Task: estimate the DFT (r2SCAN) result for Ba2Sb2O5 (P2_1/c).
Answer: atomic volume 18 Å3/atom

Q: What does DFT (LDA) give for ordered Zn0.75Cd0.25S0.25Se0.25Te0.5 (Cm)?
A: The atomic volume is 25 Å3/atom.

Q: What does PET-MAD-S 1.6 (machine-learned potential) give for ordered Ga1.5Al1.5NSb2 (P3m1)?
A: The atomic volume is 23 Å3/atom.

Q: What does DFT (r2SCAN) give for BaRuNiO6 (P312)?
A: The atomic volume is 14 Å3/atom.

Q: What does WC give for CdCo3O4 (R-3m) (remark: not the ground state)?
A: The atomic volume is 10 Å3/atom.

Q: What does hybrid DFT (HSE06) give for KCd2BO3BrCl (R3)?
A: The atomic volume is 26 Å3/atom.

Task: estimate the DFT (r2SCAN) result for Ti4Fe (I4/m) ((001) in-plane biaxial strain of -0.8%).
Answer: atomic volume 15 Å3/atom

Q: What does DFT (r2SCAN) give for LaHfNi2Ge2 (P-3m1)?
A: The atomic volume is 18 Å3/atom.

Task: estimate the DFT (r2SCAN) result for NbS (P-6m2) (-2% biaxial strain in the (10-10) plane).
Answer: atomic volume 15 Å3/atom
When unstrained NbS (P-6m2) is measured, the volume is 15.55 Å³/atom (diffraction).

Q: What does PET-OMAD-S (machine-learned potential) give for rhombohedral tetraaluminium tricarbide ((11-20) in-plane biaxial strain of -1.5%)?
A: The atomic volume is 11 Å3/atom.
When unstrained Al4C3 (R-3m) is measured, the volume is 11.42 Å³/atom (diffraction).

Q: What does hybrid DFT (HSE06) give for ScCoPdIn (F-43m)?
A: The atomic volume is 17 Å3/atom.

Q: What does DFT (r2SCAN) give for La2InSi2 (Immm)?
A: The atomic volume is 25 Å3/atom.

Q: What does PET-MAD-S 1.6+D3(BJ) (machine-learned potential) give for HgAt2 (Cmc2_1) (remark: doubtful: it relaxed to a cell whose proportions differ from the given one's by over 8%)?
A: The atomic volume is 43 Å3/atom.

Task: estimate the SevenNet-0 (machine-learned potential) result for KTlO2 (P-3m1).
Answer: atomic volume 17 Å3/atom

Q: What does PET-OMat-S (machine-learned potential) give for La2AsTe (P4/mmm)?
A: The atomic volume is 32 Å3/atom.

Q: What does DFT-PBEsol give for CuAl2AsTe2 (I-4m2)?
A: The atomic volume is 26 Å3/atom.

Q: What does hybrid DFT (HSE06) give for NaGaGe (P6_3/mmc)?
A: The atomic volume is 24 Å3/atom.

Q: What does DFT-PBEsol give for CaAg2Se2 (P-3m1)?
A: The atomic volume is 22 Å3/atom.

Q: What does DFT-PBEsol give for InAl2N3 (P-3m1) (P = 3 GPa)?
A: The atomic volume is 10 Å3/atom.

Task: estimate the BEEF-vdW result for MnAu4 (C2/m) (remark: not the ground state).
Answer: atomic volume 18 Å3/atom

Task: estimate the r²SCAN+SOC result for Ru3CuAl2 (P3m1).
Answer: atomic volume 14 Å3/atom

Task: estimate the DFT-PBEsol result for BaPdGe3 (I4mm) (at 2 GPa).
Answer: atomic volume 21 Å3/atom

Q: What does DFT (r2SCAN) give for ordered Ta1.5Nb0.5Rh2In (Amm2) ((010) in-plane biaxial strain of +1.6%)?
A: The atomic volume is 17 Å3/atom.

Task: estimate the DFT-PBEsol result for Y2AlC (R-3m).
Answer: atomic volume 21 Å3/atom